Computed values

optB88-vdW predicts that GaFe2C (No. 194) (remark: not the ground state; doubtful: it includes the strain energy of another functional's geometry) has a formation energy of 0.0 eV per atom.

DFT (LDA) gives ordered Hf1.5Zr0.5OTe (No. 156) (remark: doubtful: it includes the strain energy of another functional's geometry) a formation energy of -1.5 eV per atom.

MS2 gives AgNi2Mg6 (No. 164) (remark: doubtful: it includes the strain energy of another functional's geometry) a formation energy of 0.0 eV per atom.

rVV10 predicts that SnU (No. 221) has a formation energy of 0.0 eV per atom.

DFT (LDA) predicts that B2 AlIr (No. 221) has a formation energy of -0.9 eV per atom. In experiments on it, the formation enthalpy is -185.5 kJ/mol (powder, direct synthesis calorimetry).

PET-MAD-S 1.6 (machine-learned potential) predicts that CaNaAs (No. 216) has a formation energy of -1.1 eV per atom.

DFT-PBEsol gives Mn2Mo (C2/m) a formation energy of 0.1 eV per atom.

MS-B86bl gives Sc2MnRh3 (Cmmm) (remark: doubtful: it includes the strain energy of another functional's geometry) a formation energy of -0.8 eV per atom.

N12 predicts that Mo3HfSe2Te6 (No. 156) (remark: doubtful: it includes the strain energy of another functional's geometry) has a formation energy of -0.5 eV per atom.

DFT-r2SCAN predicts that germanium oxide (No. 12) has a formation energy of -1.8 eV per atom. In the lab, GeO2 (phase not stated) shows a formation enthalpy of -580 kJ/mol (298 K).

RPA@r2SCAN predicts that W2V2C3 (No. 12) has a formation energy of -0.3 eV per atom.

DFT-PBEsol gives Ti4Co2CuIn4 (P2/m) a formation energy of -0.3 eV per atom.